lithium oxide (Li2O) in Pnma by PBEsol+D3(BJ) (remark: doubtful: the differences between the cells may be largely numerical noise or rounding) -> electron effective mass m* 0.76 m_e
intermetallic Co3CuNi4 in P2/m by hybrid DFT (HSE06) (remark: doubtful: it includes the strain energy of another functional's geometry) -> formation energy per atom 0.0 eV per atom
intermetallic TiPdAu in I4mm, -1% [110] uniaxial strain by DFT (PBEsol) -> N(E) within ~0.2 eV of EF 0.509 states/eV per atom, mean carrier speed at the Fermi energy 3.683 10⁵ m/s, E_strain 1.513 meV/atom, σ_uniaxial (tensile > 0) -2.669 GPa
titanium molybdenum selenide (TiMo2Se6) in P3m1 by rev-vdW-DF2 -> calculated band gap 0.0 eV
PbCaSeO6 in P312 by SevenNet-l3i5 (machine-learned potential) -> G_Hill 38.44 GPa, Young's modulus E in the Hill approximation 100.8 GPa, elastic modulus C11 194.3 GPa, elastic modulus C12 110.2 GPa, elastic modulus C13 44.51 GPa, elastic modulus C33 96.67 GPa
calcium zirconium oxide (Ca4Zr3O10) in I4/mmm, in the Sr4Zr3O10 lattice by DFT (r2SCAN) -> median energy of optical transitions 7.883 eV
intermetallic Au3AgSn4 in R3 by DFT (PBEsol) -> mean atomic volume 21 Å^3/atom
indium fluoride (In2F3) in C2/m, (001) in-plane biaxial strain of +1.5% by DD-r2SCANH -> calculated smallest direct gap 3.719 eV
AuBGeS4 in I-4 by DFT (r2SCAN) -> elastic modulus C13 58.65 GPa, elastic modulus C33 95.78 GPa, elastic modulus C44 4.20 GPa, Poisson's ratio from the Hill-averaged bulk and shear moduli 0.409, longitudinal acoustic velocity (polycrystalline average) 4.033 km/s, transverse wave speed cT in a polycrystalline solid 1.585 km/s
intermetallic Zr4Cu3Ni5Sn4 in P-43m by DFT (PBEsol) -> N(E) within ~0.4 eV of EF 0.353 states/eV per atom
hexagonal ZnTe in P63mc, (11-20) in-plane biaxial strain of +1.5% by AM05 -> calculated smallest direct gap 0.973 eV; vs experimental value: ZnTe (P63mc): band gap = 2.3 eV (nanostructure, micro-photoluminescence of single nanowires at room temperature)
ReO3-type UO3 by LDA+U -> mean atomic volume 17 Å^3/atom; vs experimental value: volume = 17.82 Å³/atom (diffraction)
scandium rhodium cobalt silicide (ScRhCoSi2) in C2, +0.5% [100] uniaxial strain by DFT (r2SCAN) -> longest center-to-vertex distance in the Si coordination polyhedron 2.375 Å, mean ε_trans -0.114 %
NiNbGe2 in P4/nmm, spins alternating (001) planes by DFT (PBEsol) -> mean atomic volume 15 Å^3/atom
RhPd8 in I4/mmm, +0.75% biaxial strain in the (001) plane by SCAN+rVV10 -> calculated band gap 0.0 eV
intermetallic Ta2Re4W in C2/m by DFT (r2SCAN) -> Debye temperature from elastic constants 377.1 K
InBrI2 in P-1, at 4 GPa by GW (G0W0@HSE06) -> calculated smallest direct gap 2.670 eV
OsAs6O12 in R-3 by optPBE-vdW -> mean atomic volume 15 Å^3/atom
C2H6Zn in P21/c, 8 GPa by TASK -> calculated smallest direct gap 5.847 eV
intermetallic TiCo8 in I4/mmm by MEAM (force field) -> mean atomic volume 11 Å^3/atom
Ag2LiSbCl6 in R3 by PET-MAD-S 1.6 (machine-learned potential) -> mean atomic volume 24 Å^3/atom
V2WSi6 in C222 by DFT (r2SCAN) -> N(E) within ~0.2 eV of EF 0.421 states/eV per atom
hafnium nickel antimonide (Hf4NiSb) in P4/mcc by BEEF-vdW -> N(E) within ~0.4 eV of EF 0.982 states/eV per atom
intermetallic Ba3Pd2Ag2 in Immm by DFT (PBEsol) -> mean atomic volume 29 Å^3/atom
Bi4BaO6Br2 in I4/mmm by r2SCAN+D3(BJ) -> mean atomic volume 20 Å^3/atom
cubic perovskite PbSnO3 in Pm-3m by r2SCAN+rVV10 -> electron effective mass m* 0.27 m_e
ordered Hg0.25Cd0.25Zn0.5Te0.25Se0.75 in Pm by SevenNet-0 (machine-learned potential) -> lowest ω_opt(Γ) (< 0 if imaginary) 18.18 cm^-1
intermetallic FePd6Au in P4/mmm by EAM (force field) -> K0 189 GPa
cobalt hafnium silicide (Co2HfSi2) in I4/mmm by WC (remark: doubtful: the average over energy may be far from the value at the Fermi level itself, and can even change the other way) -> N(E) within ~0.2 eV of EF 0.513 states/eV per atom
intermetallic FeCo4Pd in P6/mmm by hybrid DFT (HSE06) -> total magnetic moment per atom 1.9 μB/atom
ordered Ti5Ta0.5Nb0.5 in C2/m, (001) in-plane biaxial strain of +2.4% by hybrid DFT (HSE06) -> N(E) within ~0.4 eV of EF 1.069 states/eV per atom, E_strain 6.401 meV/atom, avg. in-plane stress (+ = tension) 2.402 GPa
CaFeIrGe2 in F222, I-4m2 order by DFT (r2SCAN) -> N(E) within ~0.4 eV of EF 0.549 states/eV per atom, spin polarization near the Fermi level -12.96 %, maximum local spin moment 2.800 μ_B